First-principles data

Li2TaNbO6 (space group R3, rhombohedral) ((10-10)-plane biaxial strain: +0.75%) was studied in DFT (PBEsol), where its cell parameter along the c axis equals 14.29 Å, its mass per unit volume equals 5.693 g/cm³, its average nearest-neighbour interatomic distance equals 1.948 Å, its shortest bond length from Ta to its first coordination sphere equals 1.907 Å, its longest Ta bond length in the first coordination shell equals 2.100 Å and its (10-10) out-of-plane strain equals -0.447 %.
When unstrained YFe2B2 (I4/mmm) is measured, a = 3.546, c = 9.555 Å. YFe2B2 (space group I4/mmm, tetragonal) ((100)-plane biaxial strain: -1.5%) was studied in DFT (PBE), where its cell parameter along the c axis equals 9.290 Å, its mass per unit volume equals 6.150 g/cm³, its average nearest-neighbour interatomic distance equals 2.170 Å, its shortest bond length from Fe to its first coordination sphere equals 1.985 Å, its longest Fe bond length in the first coordination shell equals 2.010 Å and its (100) out-of-plane strain equals 0.792 %.
Within DFT (PBEsol), MnFe2Al (space group I4/mmm) (+2% biaxial strain in the (100) plane) is found to have a cell parameter along the c axis of 5.701 Å, a mass per unit volume of 7.126 g/cm³, an average nearest-neighbour interatomic distance of 2.422 Å, a shortest bond length from Mn to its first coordination sphere of 2.420 Å, a longest Mn bond length in the first coordination shell of 2.475 Å and a (100) out-of-plane strain of -1.015 %.
RuCuAl2 (space group P4/mmm, tetragonal) ((100)-plane biaxial strain: -3%) was studied in DFT (PBE), where its cell parameter along the c axis equals 5.550 Å, its mass per unit volume equals 6.940 g/cm³, its average nearest-neighbour interatomic distance equals 2.569 Å, its shortest bond length from Al to its first coordination sphere equals 2.561 Å, its longest Al bond length in the first coordination shell equals 3.166 Å and its (100) out-of-plane strain equals 3.160 %.